DFT results

* cubic perovskite barium lead oxide: PBEsol volume 15.7 Å³ per atom [experimental value: BaPbO3 (C2/m): volume = 15.47 Å³/atom (diffraction)]
* hexagonal MoSe8Ta2W (P-6m2, #187), +0.8% uniaxial strain along [11-20]: rev-vdW-DF2 volume 21.4 Å³ per atom